Calculated properties

layered hexagonal GaN doped with 16.7 cat% La, held flat, pinned to the wurtzite polymorph's (0001) surface mesh, biaxial in-plane strain of -2%, cation disorder from a single Ga40La8N48 SQS
functional: LDA
remark: not checked against measurements
lattice constant a: 3.219 Å
lattice constant c: 5.805 Å

polar orthorhombic (Pca21) HfO2 with Al on 6.25% of the cation sites and compensating vacancies on 1.56% of the O sites, stress-free, one quasi-random Hf30Al2O63 cell
functional: PBEsol
remark: not checked against measurements
lattice constant a: 5.219 Å
lattice constant b: 4.998 Å
lattice constant c: 5.031 Å

polar orthorhombic (Pca21) ZrO2 with Ge on 3.12% of the cation sites and uncompensated vacancies on 3.12% of the O sites, stress-free, one quasi-random Zr31GeO62 cell
functional: LDA
remark: not checked against measurements
lattice constant a: 5.219 Å
lattice constant b: 5.010 Å
lattice constant c: 5.039 Å

polar orthorhombic (Pca21) ZrO2 with Sn on 25% of the cation sites, stress-free, one quasi-random Zr24Sn8O64 cell
functional: LDA
remark: not checked against measurements
lattice constant a: 5.233 Å
lattice constant b: 5.005 Å
lattice constant c: 5.041 Å

In3Pd2 (P-3m1)
functional: r2SCAN
lattice constant a: 4.5623 Å
lattice constant c: 5.5406 Å
expt.: a = 4.535, c = 5.512 Å (D5_13)

AlAgLi2 (F-43m)
functional: r2SCAN
lattice constant a: 6.272 Å
expt.: a = 6.35 Å

Mg and Hf co-doped wurtzite AlN (16.7% and 16.7% of cation sites, respectively), (0001) film, in-plane biaxial strain +3%, a single quasi-random Al32Mg8Hf8N48 configuration
functional: r2SCAN
remark: not checked against measurements
lattice constant a: 3.337 Å
lattice constant c: 4.865 Å

Pt2LuSi2 (I4/mmm)
functional: RPBE
remark: the lattice has imaginary phonons at 295 K in one or more functionals
lattice constant a: 4.2183 Å
lattice constant c: 9.7897 Å
expt.: a = 4.095, c = 9.939 Å (diffraction)

wurtzite AlN with Zn on 8.33% of the cation sites and Ti on 8.33% of the cation sites, (0001) film at +3% biaxial strain, one quasi-random Al40Zn4Ti4N48 cell
functional: r2SCAN+rVV10
remark: not checked against measurements
lattice constant a: 3.232 Å
lattice constant c: 4.872 Å

wurtzite AlN with Y on 16.7% of the cation sites, (0001) film at 0% biaxial strain, one quasi-random Al40Y8N48 cell
functional: PBEsol
remark: not checked against measurements
lattice constant a: 3.230 Å
lattice constant c: 5.072 Å

Pb3Y (Pm-3m)
functional: PBEsol
lattice constant a: 4.808 Å
expt.: a = 4.823 Å (diffraction)

Hf-substituted wurtzite AlN (cation-site fraction 6.25%) with compensating cation vacancies (cation-site fraction 2.08%), (0001) film, in-plane biaxial strain -1%, a single quasi-random Al44Hf3N48 configuration
functional: r2SCAN
remark: not checked against measurements
lattice constant a: 3.111 Å
lattice constant c: 5.035 Å

In and La co-doped wurtzite AlN (8.33% and 8.33% of cation sites, respectively), stress-free, Al40In4La4N48 SQS supercell, one configuration
functional: r2SCAN
remark: not checked against measurements
lattice constant a: 3.214 Å
lattice constant c: 5.150 Å

wurtzite GaN with Mg on 16.7% of the cation sites and Ti on 16.7% of the cation sites, stress-free, one quasi-random Ga32Mg8Ti8N48 cell
functional: LDA
remark: not checked against measurements
lattice constant a: 3.203 Å
lattice constant c: 5.137 Å

rocksalt-structured AlN with substitutional Er at a cation fraction of 16.7%, stress-free, Al40Er8N48 SQS supercell, one configuration
functional: r2SCAN
remark: not checked against measurements
lattice constant a: 4.225 Å

rutile TiO2, (001) thin film with 25% of the strain needed to lattice-match RhO2, P42/mnm structure, referred to ideal rutile axes a ≤ b
functional: PBEsol
remark: not checked against measurements
lattice constant a: 4.562 Å
lattice constant b: 4.562 Å
lattice constant c: 2.952 Å
volume per formula unit: 30.71 Å³

w-Al0.67Sc0.33N:Y with Y at 8.33% of cation sites, (0001) film, in-plane biaxial strain 0%, a single quasi-random Al28Sc16Y4N48 configuration
functional: LDA
remark: not checked against measurements
lattice constant a: 3.310 Å
lattice constant c: 4.931 Å

ZrO2:(La,Ta) in the polar Pca2₁ phase, on 6.25% and 6.25% of cation sites respectively, (001) film, in-plane biaxial strain 0%, a single quasi-random Zr28La2Ta2O64 configuration
functional: PBEsol
remark: not checked against measurements
lattice constant a: 5.276 Å
lattice constant b: 5.086 Å
lattice constant c: 5.104 Å

wurtzite AlN, (0001) film at +3% biaxial strain
functional: r2SCAN
remark: not checked against measurements
lattice constant a: 3.200 Å
lattice constant c: 4.888 Å

polar orthorhombic (Pca21) ZrO2 with Ba on 3.12% of the cation sites and compensating vacancies on 1.56% of the O sites, (111) film at -1% biaxial strain, one quasi-random Zr31BaO63 cell
functional: PBEsol
remark: not checked against measurements
lattice constant a: 5.253 Å
lattice constant b: 5.034 Å
lattice constant c: 5.077 Å

cerium-doped HfO2 in the polar Pca2_1 phase, Ce on 6.25% of cation sites, (111) film, in-plane biaxial strain 0%, a single quasi-random Hf30Ce2O64 configuration
functional: LDA
remark: not checked against measurements
lattice constant a: 5.196 Å
lattice constant b: 5.011 Å
lattice constant c: 5.031 Å

wurtzite Ga0.75Sc0.25N with Al on 8.33% of the cation sites, stress-free, one quasi-random Ga32Sc12Al4N48 cell
functional: r2SCAN+rVV10
lattice constant a: 3.262 Å
lattice constant c: 5.171 Å

AuNi3Si6 (R-3m)
functional: r2SCAN
lattice constant a (hexagonal axes): 3.749 Å
lattice constant c (hexagonal axes): 33.662 Å

rocksalt-structured Al0.83Sc0.17N with substitutional Y at a cation fraction of 12.5%, stress-free, Al34Sc8Y6N48 SQS supercell, one configuration
functional: PBEsol
remark: not checked against measurements
lattice constant a: 4.266 Å

layered hexagonal GaN doped with 8.33 cat% Y, held flat, pinned to the wurtzite polymorph's (0001) surface mesh, biaxial in-plane strain of -3%, cation disorder from a single Ga44Y4N48 SQS
functional: PBEsol
remark: not checked against measurements
lattice constant a: 3.139 Å
lattice constant c: 5.854 Å

rock salt Al0.83Sc0.17N with compensating vacancies on 4.17% of the cation sites and compensating vacancies on 4.17% of the N sites, stress-free, one quasi-random Al38Sc8N46 cell
functional: PBEsol
lattice constant a: 4.140 Å

layered hexagonal (held flat) Al0.67Sc0.33N with Y on 16.7% of the cation sites, stress-free, one quasi-random Al24Sc16Y8N48 cell
functional: r2SCAN+rVV10
remark: not checked against measurements
lattice constant a: 3.537 Å
lattice constant c: 4.481 Å

Pb-doped rutile TiO2 with 1 Pb replacing Ti and 2 interstitial H per 8 formula units, stress-free Cm structure, most stable atomic arrangement found, ideal rutile cell setting (a ≤ b)
functional: r2SCAN+rVV10
remark: not checked against measurements
lattice constant a: 4.818 Å
lattice constant b: 5.053 Å
lattice constant c: 3.004 Å
volume per formula unit: 36.13 Å³
largest deviation of a cell angle from 90°: 8.9 degrees

Zn and Zr co-doped wurtzite AlN (12.5% and 12.5% of cation sites, respectively), stress-free, Al36Zn6Zr6N48 SQS supercell, one configuration
functional: PBEsol
remark: not checked against measurements
lattice constant a: 3.204 Å
lattice constant c: 5.019 Å

Pb2Pt (I4/mcm)
functional: r2SCAN
lattice constant a: 7.011 Å
lattice constant c: 5.817 Å

wurtzite GaN with Mg on 8.33% of the cation sites and Ti on 8.33% of the cation sites, (0001) film at -2% biaxial strain, one quasi-random Ga40Mg4Ti4N48 cell
functional: LDA
remark: not checked against measurements
lattice constant a: 3.115 Å
lattice constant c: 5.201 Å

Al–Ge co-doped polar o-phase ZrO2 (Pca2_1) with Al on 12.5% and Ge on 6.25% of cation sites, compensated by vacancies on 3.12% of O sites, stress-free, Zr26Al4Ge2O62 SQS supercell, one configuration
functional: HSE06
remark: not checked against measurements; the polar phase is strongly distorted
lattice constant a: 5.306 Å
lattice constant b: 5.005 Å
lattice constant c: 5.063 Å